Computed values

Compound & Symmetry & Case & observed & Theory & Remark & Result \\
\hline
MgZnO$_2$ & P$\bar{4}$2$_1$m, #113 & neutral Zn monovacancy (V$_{Zn}$) (site 1 of 2), simulation box of 32 atoms & - & DFT-r2SCAN & - & average outward movement of the atoms coordinating the defect site 0.334 angstrom; max. displacement of host atoms 0.366 angstrom \\
Si$_2$Se & - & Bi atom occupying a Se lattice site (Bi$_{Se}$) in a sheet, substituted fraction x = 1/16 & - & DFT (LDA) & doubtful: it includes the strain energy of another functional's geometry & energy of substitution 1.37 eV \\
Al2Ga2NPAs2 & C2 & - & - & GFN1-xTB (tight binding) & - & aggregate shear-wave velocity V$_S$ 2.921 km s⁻¹; Debye temperature from elastic constants 360.7 K \\
Ba$_3$SrNb$_2$O$_9$ & P$\bar{3}$m1, #164 & Y atom occupying a Ba lattice site (Y$_{Ba}$) (12-fold site), substituted fraction x = 1/9 & - & DFT-HSE06 & - & computed maximum gap around the Fermi energy 4.346 eV; computed E$_{gap}$ (HOMO-LUMO) 0.000 eV \\
Cu$_4$Ga$_3$AlSe$_8$ & P1, #1 & - & - & DFT-r2SCAN & - & length of lattice vector a 5.605 angstrom; b-axis lattice constant 6.813 angstrom; length of lattice vector c 10.45 angstrom \\
AlZrTaO$_6$ & P4$_2$nm, #102 & (100) slab, 7.0 Å thick & - & r²SCAN+D3(BJ)-ATM & - & IP 7.84 eV \\
Sn$_2$HfZrS$_6$ & Pmc2$_1$, #26 & - & - & DFT-HSE06 & doubtful: it includes the strain energy of another functional's geometry & alloy formation enthalpy from the Pnma parent compounds SnZrS$_3$ and SnHfS$_3$ 0.224 meV per atom \\
Hf3Ta2Ge3 & P63/mcm & - & - & DFT-r2SCAN & - & length of lattice vector a 7.850 angstrom; length of lattice vector c 5.395 angstrom \\
InAlPAs & P222$_1$, #17 & - & - & DFT-PBEsol & - & G$_{VRH}$ 34.98 GPa; isotropic Young's modulus in the Voigt–Reuss–Hill (VRH) scheme 89.93 GPa; ν$_H$ 0.285; empirically predicted hardness H$_V$ 5.283 GPa; longitudinal sound velocity v$_l$ (polycrystalline) 5.216 km s⁻¹; aggregate shear-wave velocity V$_S$ 2.859 km s⁻¹ \\
Ge$_2$N$_2$O & Cmc2$_1$, #36 & Re atom occupying a Ge lattice site (Re$_{Ge}$), 8.33% Re substitution & - & DFT-HSE06 & - & length of lattice vector a 9.484 angstrom; b-axis lattice constant 5.813 angstrom; length of lattice vector c 5.140 angstrom; ⟨d⟩ from the doped site to its 4 NNs 1.916 angstrom; per-atom volume change ΔV/V$_0$ 1.957 % \\
Mn$_3$Rh$_2$Se$_8$ & C2/m, #12 & Fe atom occupying a Mn lattice site (Fe$_{Mn}$) (site 1 of 2), substituted fraction x = 1/6 & - & DFT-r2SCAN & not the ground state & length of lattice vector a 12.61 angstrom; b-axis lattice constant 7.269 angstrom; length of lattice vector c 6.464 angstrom; ⟨d⟩ from the doped site to its 6 NNs 2.614 angstrom; per-atom volume change ΔV/V$_0$ -1.111 % \\
Hf$_4$AuC$_2$S & P$\bar{6}$m2, #187 & - & - & DFT-r2SCAN & - & density of states within about 0.4 eV of the Fermi energy 0.408 states/eV per atom \\
OsOCl$_2$ & Immm, #71 & - & a = 3.575 Å (on the paper's own axes) & r²SCAN+D3(BJ) & - & length of lattice vector a 3.591 angstrom; b-axis lattice constant 3.687 angstrom; length of lattice vector c 11.11 angstrom \\
stannite-type copper zinc germanium sulfide & - & As atom occupying a Ge lattice site (As$_{Ge}$), substituted fraction x = 1/5 & - & DD-r²SCANH & - & computed E$_{gap}$ (HOMO-LUMO) 0.789 eV; net spin magnetic moment per cell 1 Bohr magnetons; largest on-site spin moment 0.136 Bohr magnetons \\
chalcopyrite zinc germanium nitride & - & (110) slab, 4.8 Å thick & - & SOGGA & - & IP 5.68 eV \\
L12 Ni$_3$Sn & Pm$\bar{3}$m, #221 & Be atom occupying a Ni lattice site (Be$_{Ni}$), substituted fraction x = 1/24 & - & DFT-PBEsol & - & density of states within about 0.4 eV of the Fermi energy 0.543 states/eV per atom \\
La$_4$RuIr & Cmmm, #65 & (100) slab, 4.7 Å thick & - & DFT-r2SCAN & - & surface formation energy 0.82 J m⁻² \\
Ba$_6$NO$_3$F$_2$ & C2/m, #12 & neutral O monovacancy (V$_{O}$) (site 1 of 2), simulation box of 36 atoms & - & DFT (LDA) & - & density of states within about 0.4 eV of the Fermi energy 0.255 states/eV per atom \\
Zn$_3$Al$_2$Si$_3$N$_8$ & Pm, #6 & C atom occupying a N lattice site (C$_{N}$) (site 6 of 8), substituted fraction x = 1/16 & - & DFT-HSE06 & doubtful: it includes the strain energy of another functional's geometry & energy of substitution 1.42 eV \\
Ti$_2$Cu & Fmmm, #69 & - & - & PET-MAD-S 1.6 (machine-learned potential) & - & V/N 15.2 Å³ per atom \\
PdPt$_{23}$Te$_{12}$ & Cm, #8 & - & - & HSE12s & - & density of states within about 0.4 eV of the Fermi energy 0.369 states/eV per atom \\
Hf$_2$NbSb & P4/mmm, #123 & - & - & DFT-r2SCAN & - & density of states within about 0.4 eV of the Fermi energy 0.616 states/eV per atom \\
TaNb$_2$Ge$_6$ & C222, #21 & - & - & DFT-HSE06 & - & density of states within about 0.4 eV of the Fermi energy 0.276 states/eV per atom \\
Ca$_2$Pd$_2$In$_3$ & C2/m, #12 & - & - & DFT-r2SCAN & - & V/N 22.9 Å³ per atom \\
CoPSe (cobalt phosphoselenide) & Pbca, #61 & (001) slab, 5.5 Å thick & - & DFT-HSE06 & - & IP 5.31 eV \\
In$_2$O$_3$ (indium oxide) & C2/m, #12 & - & - & DFT-r2SCAN & - & average distance between In and its 4 nearest neighbours 2.128 angstrom \\
Hf$_3$S$_3$Se$_2$Te & P3m1, #156 & Br atom occupying a Te lattice site (Br$_{Te}$), substituted fraction x = 1/4 & - & HSE06+D3(BJ) & - & density of states within about 0.4 eV of the Fermi energy 0.188 states/eV per atom \\
Hf2ZrCoCu2Al3 & Amm2 & (110) surface, 5.6 Å film & - & PBEsol+DMFT & - & computed VBM–CBM gap 0.00 eV \\
CoPtNi$_3$ & R3m, #160 & (11$\bar{2}$0) slab, 3.9 Å thick & - & DFT-PBEsol & - & WF 4.83 eV \\
Zr$_2$MoGe$_6$ & C222, #21 & (001) slab, 6.9 Å thick & - & DFT-PBEsol & - & WF 3.67 eV \\
Sr$_7$H$_{12}$Cl$_2$ & P$\bar{6}$, #174 & K atom occupying a Sr lattice site (K$_{Sr}$) (3-fold site), substituted fraction x = 1/14 & - & DFT-HSE06 & - & computed maximum gap around the Fermi energy 4.873 eV; computed E$_{gap}$ (HOMO-LUMO) 0.000 eV \\
Hf$_2$PdSi$_2$ & C2/m, #12 & Al atom occupying a Si lattice site (Al$_{Si}$) (next to 5 Hf, 3 Pd and 1 Si), substituted fraction x = 1/12 & - & DFT-PBEsol & - & density of states within about 0.4 eV of the Fermi energy 0.434 states/eV per atom \\